First-principles data

formula & symmetry & method & result & expt. \\
\hline
ordered In$_{0.5}$Ga$_{0.5}$N & Cm & PBE+D3(BJ) & computed band gap 0.43 eV & In0.5Ga0.5N (alloy, wurtzite, P63mc): band gap = 1.75 eV (film, 295 K, optical absorption) \\
Nb$_{2}$O$_{5}$ & Pmmn & hybrid DFT (HSE06) & computed smallest direct gap 4.400 eV & Nb2O5 (orthorhombic, Pbam): band gap = 3.5 eV \\